{"compound": "BaVSe3", "space_group": "#194", "system": "moments aligned ferromagnetically", "method": "GGA-PBEsol", "remark": "doubtful: it includes the strain energy of another functional's geometry", "formation energy per atom [eV/atom]": -1.2}
{"compound": "Cd2SSe", "space_group": "#187", "system": "+1.2% equibiaxial strain in (0001)", "method": "r²SCAN", "remark": "without LO-TO splitting", "highest optical phonon frequency at Γ [cm⁻¹]": 214}
{"compound": "2H-CuAlO2", "system": "-1.2% equibiaxial strain in (0001)", "method": "GW (G₀W₀@PBE)", "calculated minimum vertical band gap [eV]": 2.953}
{"compound": "Ga3AlN4", "space_group": "R-3m", "system": "+1.5% biaxial strain in the (0001) plane", "method": "rVV10", "directional harmonic mean hole mass ⟨1/mh*⟩⁻¹ [m₀]": 0.737}
{"compound": "InGaAl5As7", "space_group": "#8", "method": "GGA-PBE", "CBM effective mass [m₀]": 0.08}
{"compound": "Sr2PbSnO6", "space_group": "I4/m", "system": "at 6 GPa", "method": "GLLB-SC", "remark": "doubtful", "directional harmonic mean hole mass ⟨1/mh*⟩⁻¹ [m₀]": 0.784}
{"compound": "Cu5NiSn2", "space_group": "#38", "system": "-3% equibiaxial strain in (010)", "method": "r²SCAN", "average volume per atom [Å3/atom]": 14}
{"compound": "Ni4AuAgSn4", "space_group": "Pm", "method": "SevenNet-l3i5 (machine-learned potential)", "remark": "without LO-TO splitting", "highest optical phonon frequency at Γ [cm⁻¹]": 218}
{"compound": "K2IBr", "space_group": "#123", "method": "HSE", "calculated Eg [eV]": 4.1}
{"compound": "BiInN2", "space_group": "#123", "method": "PET-MAD-S 1.6 (machine-learned potential)", "elastic stiffness c44 [GPa]": 84.68, "VRH Poisson's ratio": 0.266, "polycrystalline P-wave velocity [km s⁻¹]": 5.153, "polycrystalline transverse sound velocity [km s⁻¹]": 2.909, "θD^el [K]": 393.1}
{"compound": "Pb2HfTiO6", "space_group": "#99", "method": "LDA", "remark": "doubtful", "⟨dNN⟩ (Hf site, 5-fold coordination) [Å]": 2.008}
{"compound": "MgZnSi2N4", "space_group": "#4", "system": "+1.6% strain applied along the [100] axis", "method": "PBE0@PBE", "calculated minimum vertical band gap [eV]": 6.130}
{"compound": "TaWS4", "space_group": "#187", "system": "+1.5% equibiaxial strain in (0001)", "method": "PBE+D3(BJ)", "DOS within ~0.2 eV of EF [states/eV per atom]": 0.394, "E_strain [meV per atom]": 6.755, "average in-plane stress (tensile positive) [GPa]": 4.050}
{"compound": "ThCr2Si2-type BaRh2As2", "method": "GGA-PBEsol", "(ρλ)_c [10⁻¹⁶ Ω m²]": 14.68}
{"compound": "WV3O8", "space_group": "#47", "method": "PW91", "formation energy per atom [eV/atom]": -2.5}
{"compound": "Na2CuF4", "space_group": "#14", "system": "+1.5% equibiaxial strain in (100)", "measured": "unstrained Na2CuF4 (P21/c): volume 12.26 Å³/atom (diffraction)", "method": "PET-OMat-S (machine-learned potential)", "average volume per atom [Å3/atom]": 13}